First-principles data

compound  symmetry  case  method  remark  result  experimental value
AlBiBa<sub>2</sub>S<sub>5</sub>  Cmc2<sub>1</sub>  -  r2SCAN  signs depend on the cell's orientation  d32 coefficient for second-harmonic generation 5.35 pm/V; d33 coefficient for second-harmonic generation 4.25 pm/V; d31 coefficient for second-harmonic generation 0.77 pm/V  -
Cr<sub>2</sub>SrK<sub>2</sub>O<sub>8</sub>  R-3m  electrons in the conduction band  HSE06 with spin–orbit coupling  -  peak relaxation-time-normalized power factor at 300 K 14 ×10¹⁰ W/(m K² s); peak relaxation-time-normalized power factor at 600 K 17 ×10¹⁰ W/(m K² s); peak relaxation-time-normalized power factor at 900 K 16 ×10¹⁰ W/(m K² s)  -
PtSrF<sub>6</sub>  P-31c  -  r2SCAN  -  static ε<sub>r</sub> 4.9  -
hexagonal GST  -  at 300 kelvin  r²SCAN+rVV10  -  κ<sub>L</sub> along a 1.9 W m-1 K-1; lattice contribution to the b-axis thermal conductivity 1.9 W m-1 K-1; κ<sub>ph</sub> ∥ c 0.64 W m-1 K-1  Ge2Sb2Te5 (P-3m1): thermal conductivity = 0.45 W/(m K) (film, 300 K, less the electrons' part, total conductivity less the Wiedemann-Franz electronic part)
ScSbO<sub>4</sub>  Cmmm  electrons in the conduction band  r²SCAN with spin–orbit coupling  -  max. power factor/τ (Seebeck magnitude ≥ 100 μV/K, T = 900 K) 14 ×10¹⁰ W/(m K² s)  -
CaSn4Se5  Immm  electrons  HSE06 with spin–orbit coupling  -  Seebeck coefficient at 300 K and a carrier concentration of 1e+18 cm⁻³ -374 μV/K; Seebeck coefficient at 300 K and a carrier concentration of 1e+19 cm⁻³ -203 μV/K; Seebeck coefficient at 300 K and a carrier concentration of 1e+20 cm⁻³ -86 μV/K; Seebeck coefficient at 300 K and a carrier concentration of 1e+21 cm⁻³ -32 μV/K  -
Ca2CoTeO6  P21/c  -  r²SCAN+U and HSE06  -  strongest IR peak position 420 cm⁻¹; integrated molar absorption coefficient of the strongest IR band 1049 km/mol; total integrated IR intensity 6729 km/mol; maximum polar-mode LO frequency ω<sub>LO</sub> 738 cm⁻¹  -
tetragonal chalcocite (copper(I) sulfide)  -  electrons in the conduction band  HSE06 with spin–orbit coupling  -  Seebeck coefficient at 300 K and a carrier concentration of 1e+18 cm⁻³ -332 μV/K; Seebeck coefficient at 300 K and a carrier concentration of 1e+19 cm⁻³ -153 μV/K; Seebeck coefficient at 300 K and a carrier concentration of 1e+20 cm⁻³ -63 μV/K  -